First-principles data

crystal & symmetry & system & theory & remark & result & measured \\
\hline
Sn$_2$GeTe$_3$ & P$\bar{3}$m1, no. 164 & -0.8% biaxial strain in the (10-10) plane & PBEsol & - & calculated electronic band gap 0.00 eV & - \\
ordered Mg$_{0.625}$Cd$_{0.375}$Te & P222, no. 16 & - & HSE06@PBE & - & calculated electronic band gap 2.47 eV & - \\
AlW$_2$Hf$_2$C$_3$ & P$\bar{3}$m1, no. 164 & - & SevenNet-l3i5 (machine-learned potential) & without LO-TO splitting & highest optical phonon frequency at Γ 696 1/cm & - \\
ReSTe & P-3m1 & - & optB88-vdW & - & D(E) averaged from about 0.2 eV below to about 0.2 eV above E$_F$ 0.772 states/eV per atom & - \\
ordered Hf$_{0.5}$Ti$_{0.5}$O$_2$ & Pc, no. 7 & - & PBEsol & - & reciprocal of the direction-averaged inverse hole effective mass 1.152 mₑ & - \\
B27 CuY & - & - & PBE & - & formation energy from the elements -0.24 eV per atom & CuY (Pm-3m): formation enthalpy = -39 kJ/mol \\
In2SeS & P-6m2 & - & PBE+D3 & - & softest optical mode frequency at q = 0 (negative if unstable) 19.53 1/cm & - \\
Sn$_2$Rb$_2$H$_5$Br & P4/mmm, no. 123 & - & optB86b-vdW & doubtful & D(E) averaged from about 0.2 eV below to about 0.2 eV above E$_F$ 0.058 states/eV per atom & - \\
Sc$_2$Bi$_2$Se$_3$TeS$_2$ & - & 2D form & PBEsol & doubtful & conduction band minimum below the vacuum level 5.00 eV & - \\
PtTlCsCl$_3$Br$_3$ & R3m, no. 160 & - & PBE & - & formation energy from the elements -0.99 eV per atom & - \\
Bi2TeSe & P3m1 & -4.5% uniaxial strain along [1-100], other dimensions held & r2SCAN+rVV10 & - & calculated electronic band gap 0.00 eV & - \\
Cu$_2$CsBr$_3$ & Cmcm, no. 63 & - & SevenNet-0+D3(BJ) (machine-learned potential) & doubtful: it relaxed to a cell whose proportions differ from the given one's by over 8% & V/N 27.9 A^3/atom & volume = 29.52 Å³/atom (diffraction) \\
LiTaTeO6 & Imma & - & r²SCAN & - & formation energy from the elements -2.00 eV per atom & - \\
SrLi$_2$GeS$_4$ & I$\bar{4}$2m, no. 121 & +1.6% biaxial strain in the (001) plane, other dimensions held & PBE+D3 & - & conduction-band effective mass 0.47 mₑ & - \\
Zn4HfSiO8 & I-4 & - & PBEsol & - & V/N 12.4 A^3/atom & - \\
CsCl-type RbBr & Pm-3m & - & PBE & - & V/N 37.2 A^3/atom & RbBr (Fm-3m): volume = 40.65 Å³/atom (diffraction) \\
AlBN$_2$ & P$\bar{4}$m2, no. 115 & +1% biaxial strain in the (110) plane & PBEsol & - & calculated electronic band gap 2.92 eV & - \\
Nb$_4$HfN$_5$ & I4/m, no. 87 & +3% shear strain between [001] and [100] & PBE & - & ⟨d$_{NN}$⟩ 2.184 Å; shortest N–neighbor distance in the first coordination shell 2.182 Å; distance from nitrogen to the furthest atom in its first coordination sphere 2.355 Å & - \\
indium(I) iodide (InI) & Cmcm, no. 63 & - & PBE & without LO-TO splitting & highest optical phonon frequency at Γ 74 1/cm & - \\
CsRbSnF6 & P3m1 & +2% biaxial strain in the (10-10) plane, other dimensions held & LDA & - & conduction-band effective mass 0.67 mₑ & - \\
NiCoO$_2$ & R$\bar{3}$m, no. 166 & - & PBEsol & - & net magnetization 0.25 μ_B/atom & - \\
LiInO2 & I41/amd & -2.4% biaxial strain in the (001) plane & PBEsol & - & energy relative to the unstrained structure 9.188 meV atom⁻¹; average in-plane stress (σ$_{xx}$ + σ$_{yy}$)/2 (tensile > 0) -5.518 GPa & - \\
Ag2S & Cmcm & -1.5% biaxial strain in the (001) plane, other dimensions held & HSE06 & - & calculated smallest direct gap 2.164 eV & unstrained Ag2S (P21/c): band gap = 1.14 eV \\
ordered AlP$_{0.875}$As$_{0.125}$ & Cm, no. 8 & - & PBE & - & reciprocal of the direction-averaged inverse hole effective mass 0.329 mₑ; arithmetic mean of the Voigt and Reuss shear moduli 46.24 GPa; Young's modulus (Voigt–Reuss–Hill average) 116.5 GPa; Hill-averaged Poisson ratio 0.260; H$_V$ (empirical estimate) 6.982 GPa & - \\
MoWTaP$_3$ & Cm, no. 8 & -2% biaxial strain in the (100) plane & PET-MAD-S 1.6 (machine-learned potential) & - & energy relative to the unstrained structure 13.52 meV atom⁻¹; average in-plane stress (σ$_{xx}$ + σ$_{yy}$)/2 (tensile > 0) -7.615 GPa & - \\
HfTa4W2C7 & R3m & +0.75% biaxial strain in the (0001) plane & PET-OMat-S (machine-learned potential) & - & V/N 11.3 A^3/atom & - \\
CuAu-ordered In$_{0.5}$Ga$_{0.5}$P & P$\bar{4}$m2, no. 115 & - & PBEsol & - & V/N 22.6 A^3/atom & - \\
FeAuOTe & Cmme, no. 67 & -2.25% biaxial strain in the (001) plane & PBE & - & net magnetization 0.00 μ_B/atom & - \\
β-Ge3N4 & P63/m & - & r²SCAN & - & V/N 12.4 A^3/atom & - \\
TaZr$_2$TiSe$_8$ & C2/m, no. 12 & +0.75% biaxial strain in the (100) plane & PBE+D3(BJ) & - & energy relative to the unstrained structure 0.933 meV atom⁻¹; average in-plane stress (σ$_{xx}$ + σ$_{yy}$)/2 (tensile > 0) 0.925 GPa & - \\
PdNa$_2$C$_2$ & P$\bar{3}$m1, no. 164 & -1% biaxial strain in the (0001) plane & PBE & - & conduction-band effective mass 0.23 mₑ & - \\
wurtzite copper(I) chloride & P6$_3$mc, no. 186 & - & PBEsol & without LO-TO splitting & highest optical phonon frequency at Γ 274 1/cm & CuCl (F-43m): highest zone-centre phonon = 166 cm⁻¹ (4.2 K, inelastic neutron scattering) \\